Simulation summary

DFT (r2SCAN) run on rutile NiF2 finished: B0 = 130 GPa; vs experimental value: bulk modulus = 119.7 GPa (single crystal, Voigt-Reuss-Hill average of measured single-crystal constants)